* O8 Ti3 W1 (space group Immm, orthorhombic): DFT-r2SCAN average volume per atom 10.7 Å^3/atom
* Au2 Si1 Te3 (space group Cmc2_1, orthorhombic): DFT (LDA) theoretical minimum direct band gap 0.919 eV
* Al4 Mo2 Y1 (space group I4/mmm, tetragonal): mBEEF theoretical E_gap 0.00 eV
* zinc blende Si0.5Ge0.5 (space group F-43m, cubic), +2.4% biaxial strain in the (110) plane: GFN1-xTB (tight binding) total energy per atom referenced to zero strain 11.81 meV per atom, ⟨σ_∥⟩ (tension positive) 3.307 GPa
* Au5 Co1 (space group Cmmm, orthorhombic): AM05 (remark: not the ground state; doubtful: it relaxed to a cell whose proportions differ from the given one's by over 8%) magnetic moment 0.28 μB/atom
* ordered Sr0.5Ca0.5Br (space group R-3m, rhombohedral): DFT (LDA) density of states N(E) averaged over approximately E_F ± 0.2 eV 0.613 states/eV per atom, Fermi velocity averaged over the Fermi surface 3.467 10⁵ m/s
* magnesium monoxide (space group Fm-3m, cubic), +1% uniaxial strain along [001]: LAK average volume per atom 9.3 Å^3/atom [experiment: unstrained MgO (Fm-3m): volume = 9.34 Å³/atom (diffraction)]
* sodium ozonide (space group P2_1, monoclinic), at 5 GPa: DFT-PBEsol (remark: doubtful: the cell's symmetry or starting geometry may have kept it from a lower structure) density of states N(E) averaged over approximately E_F ± 0.2 eV 0.951 states/eV per atom
* Ge1 S1 Se5 Sn2 (space group P3m1, trigonal), +3.6% shear strain between [11-20] and [1-100]: r2SCAN+D3(BJ) (remark: doubtful: the gap is so narrow that the bands may be crossed or inverted) theoretical E_gap 0.13 eV
* B1 N1 Ta4 (space group I-4m2, tetragonal): DFT-PBEsol (remark: without LO-TO splitting) highest-frequency Γ mode without LO–TO splitting 735 1/cm
* B1 In2 Sb3 (space group I-4m2, tetragonal): PET-OMAD-S (machine-learned potential) ΔE_f 0.27 eV atom⁻¹
* P4 Pb4 Ru1 (space group P1, triclinic): DFT-PBEsol (remark: without LO-TO splitting) highest-frequency Γ mode without LO–TO splitting 353 1/cm
* KZrTe2 (space group R3m): DFT-r2SCAN average volume per atom 31.7 Å^3/atom
* Hf1 I6 Na2 (space group R-3, rhombohedral): PET-OMat-S+D3(BJ) (machine-learned potential) average volume per atom 36.7 Å^3/atom
* C2 Sb1 Sc4 Sn1 (space group P-6m2, hexagonal): PET-OMAD-S (machine-learned potential) average volume per atom 17.6 Å^3/atom
* Ag2 Cl6 In1 Tl1 (space group R-3, rhombohedral): DFT-PBEsol ΔE_f -0.85 eV atom⁻¹